Computed values

| crystal | symmetry | system | theory | result | measured |
|---|---|---|---|---|---|
| Ga2Cr5Ti | P-4m2 | uniaxial strain ∥ [100]: +3% | hybrid DFT (HSE06) | calculated energy band gap 0.0 eV | - |
| CV2 | P-3m1 | uniaxial strain ∥ [0001]: -1.2% | hybrid DFT (HSE06) | atomic volume 10 A^3/atom | unstrained CV2 (Pbcn): volume = 10.99 Å³/atom (diffraction) |
| Ta2TiW2C5 | R3m | - | SevenNet-l3i5 (machine-learned potential) | bulk modulus B 300 GPa | - |
| Hf2Sn2C3O | R-3m | at 15 GPa | hybrid DFT (HSE06) | c33 407.3 GPa; c44 65.23 GPa; ν_VRH 0.305; speed of sound (longitudinal, polycrystalline) 6.054 km/s; polycrystalline shear wave velocity 3.208 km/s; Debye temperature from elastic wave velocities 463.6 K | - |